Calculated properties

At the PBEsol level, CaO2 (Cmcm) shows a mean atomic volume of 13.9 A^3/atom.
At the MACE-MPA-0 (machine-learned potential) level, palmierite-type barium orthovanadate shows a mean atomic volume of 16.7 A^3/atom. In the lab, it shows a volume of 15.79 Å³/atom (diffraction).
According to BEEF-vdW, TiMo₃S₆Te₂ (P3m1) has a mean atomic volume of 21.2 A^3/atom.
According to HSE12s, Si4GeSn3 (P2) (+2.4% uniaxial strain along [001]) has a mean atomic volume of 25.7 A^3/atom.
According to LDA, half-Heusler ScPtSn has a mean atomic volume of 20.8 A^3/atom. Measurements on ScPtSn (P-62c) find a volume of 19.13 Å³/atom (diffraction).
At the PET-MAD-S 1.6 (machine-learned potential) level, Mg₂YZn₃ (P4/mmm) shows a mean atomic volume of 19.1 A^3/atom.
According to MACE-MPA-0 (machine-learned potential), CuHg₂InSe₄ (Cm) has a mean atomic volume of 28.1 A^3/atom.
According to PET-MAD-S 1.6+D3(BJ) (machine-learned potential), half-Heusler TaRuSb has a mean atomic volume of 19.1 A^3/atom.
According to PBEsol, Al₂BP₃ (P3m1) has a mean atomic volume of 17.4 A^3/atom.
At the r2SCAN level, antifluorite dicalcium silicide shows a mean atomic volume of 30.7 A^3/atom.
At the r2SCAN level, ordered CaSn₀.₅Ge₀.₅Se₂ (P2/m) ((001) biaxial strain, ε = -0.75%) shows a mean atomic volume of 25.7 A^3/atom.
According to optB88-vdW, Rh₂PtAl₃ (P4/mmm) has a mean atomic volume of 14.2 A^3/atom.
According to r2SCAN, RbCsHgTe (F-43m) has a mean atomic volume of 43.0 A^3/atom.
At the SCAN level, GeSi₂ (I-4m2) ((001) biaxial strain, ε = -2%) shows a mean atomic volume of 20.3 A^3/atom.
According to r2SCAN, 4H-germanium ((11-20) biaxial strain, ε = +3.6%) has a mean atomic volume of 24.2 A^3/atom. When unstrained Ge (Fd-3m) is measured, the volume is 22.64 Å³/atom (298 K, diffraction).
According to PBEsol, Ge2Si3C2 (R3m) (at 6 GPa) has a mean atomic volume of 14.0 A^3/atom.
At the HSE06 level, HfCuZn₂ (F-43m) shows a mean atomic volume of 15.4 A^3/atom.
At the SevenNet-0 (machine-learned potential) level, Cd₆TeS₄Se (Cm) shows a mean atomic volume of 28.3 A^3/atom.
According to r2SCAN, IrRh₇ (Fm-3m) has a mean atomic volume of 13.8 A^3/atom.
At the MACE-MPA-0 (machine-learned potential) level, ordered Ba₁.₅Sr₀.₅HfSe₄ (C2) shows a mean atomic volume of 34.2 A^3/atom.
According to r2SCAN, K₂S₂O₅ (P2₁/m) has a mean atomic volume of 17.6 A^3/atom. In the lab, K2S2O5 (P21/m) shows a volume of 17.50 Å³/atom (diffraction).
According to OFR2, ScPt₃Al₂ (P4/mmm) has a mean atomic volume of 15.3 A^3/atom.
At the r2SCAN+D3(BJ) level, Hf₂TaSe₄Te₂ (P3m1) (-0.5% strain applied along the [1-100] axis) shows a mean atomic volume of 25.8 A^3/atom.
At the r2SCAN level, ilmenite-type MnNiO₃ shows a mean atomic volume of 9.3 A^3/atom.
According to HSE06, BaGa₂H₂ (P-3m1) has a mean atomic volume of 17.5 A^3/atom. When it is measured, the volume is 17.40 Å³/atom (diffraction).
According to PBEsol, B2PSb (R3m) (+4.5% biaxial strain in the (11-20) plane) has a mean atomic volume of 15.8 A^3/atom.
According to PBEsol, ZrZnAl₂ (P4/mmm) has a mean atomic volume of 16.5 A^3/atom.
According to PET-OMat-S (machine-learned potential), Sc₃FeO (Pm-3m) ((111) biaxial strain, ε = -1%) has a mean atomic volume of 17.2 A^3/atom.
At the r2SCAN+D3(BJ) level, gamma′-gallium selenide shows a mean atomic volume of 24.6 A^3/atom. In experiments on GaSe (P63/mmc), the volume is 24.24 Å³/atom (diffraction).
According to r2SCAN, Ca₅B₃O₉F (Cm) has a mean atomic volume of 12.6 A^3/atom. Experiment gives it a volume of 12.59 Å³/atom (diffraction).
According to vdW-DF2, CdTa2O6 (C2/m) has a mean atomic volume of 14.4 A^3/atom.
According to OFR2, Zr4CuZn (P4/mmm) has a mean atomic volume of 19.4 A^3/atom.